Calculated properties

DFT-PBEsol run on Bi4NaO6I (P6/mmm, hexagonal) finished: mean atomic volume = 24.9 Å^3/atom
DFT-PBEsol run on Heusler LuCu2In (Fm-3m) finished: mean atomic volume = 16.8 Å^3/atom; vs measured: volume = 17.24 Å³/atom (diffraction)
DFT-PBE run on AgAl (R-3m) finished: mean atomic volume = 17.0 Å^3/atom; vs measured: volume = 17.18 Å³/atom (diffraction)
DFT (LDA) run on SiGe7 (P-43m) finished: mean atomic volume = 22.3 Å^3/atom
DFT-PBEsol run on beta-MoSi2 finished: mean atomic volume = 13.2 Å^3/atom; vs measured: MoSi2 (I4/mmm): volume = 13.42 Å³/atom (diffraction)
PET-MAD-S 1.6+D3(BJ) (machine-learned potential) run on AsSbSTe2 (R3m) finished: mean atomic volume = 27.8 Å^3/atom
r2SCAN+rVV10 run on PtSn2S3Se3 (Cm, monoclinic) finished: mean atomic volume = 23.2 Å^3/atom
DFT-PBEsol run on SiGe2N4 (Imma, orthorhombic) finished: mean atomic volume = 9.4 Å^3/atom
PET-MAD-S 1.6 (machine-learned potential) run on GaIn2Sb3 (Imm2, orthorhombic) finished: mean atomic volume = 32.9 Å^3/atom
DFT-PBEsol run on Sn (Cmcm, orthorhombic) finished: mean atomic volume = 34.9 Å^3/atom; vs measured: Sn (I41/amd): volume = 27.06 Å³/atom (298 K, diffraction)
DFT-PBEsol run on Ag3CuSn2 (Immm) finished: mean atomic volume = 18.8 Å^3/atom
SevenNet-l3i5 (machine-learned potential) run on CuCo2 (I4/mmm, tetragonal) finished: mean atomic volume = 11.4 Å^3/atom
PET-MAD-S 1.6 (machine-learned potential) run on In2PSb (Cm) finished: mean atomic volume = 30.0 Å^3/atom
PET-MAD-S 1.6 (machine-learned potential) run on In2Sc3N5 (C2/m, monoclinic) finished: mean atomic volume = 11.8 Å^3/atom
r2SCAN+rVV10 run on MoTaS4 (Pmmn, orthorhombic) finished: mean atomic volume = 18.8 Å^3/atom
DFT-PBE run on BiLaS3 (P3m1, trigonal) finished: mean atomic volume = 26.5 Å^3/atom
DFT-PBE run on tetragonal HfSrO3 finished: mean atomic volume = 13.9 Å^3/atom
DFT-PBEsol run on SnCSi4 (P2/c, monoclinic) finished: mean atomic volume = 17.8 Å^3/atom
SevenNet-l3i5 (machine-learned potential) run on Hf3ZrC4 (Pm-3m) finished: mean atomic volume = 12.7 Å^3/atom
DFT-PBEsol run on TiSnPbSrO6 (P4mm, tetragonal) finished: mean atomic volume = 12.8 Å^3/atom
PET-OMAD-S+D3(BJ) (machine-learned potential) run on monoclinic InSe (remark: doubtful: it relaxed to a cell whose proportions differ from the given one's by over 8%) finished: mean atomic volume = 23.8 Å^3/atom
DFT-PBEsol run on Mo3TiN4 (P6_3/mmc, hexagonal) finished: mean atomic volume = 9.7 Å^3/atom
SevenNet-l3i5 (machine-learned potential) run on Ta4Rb3KO12 (Cm, monoclinic) finished: mean atomic volume = 17.1 Å^3/atom
PBEsol+U run on ZrTi3O8 (P-42m, tetragonal) finished: mean atomic volume = 10.1 Å^3/atom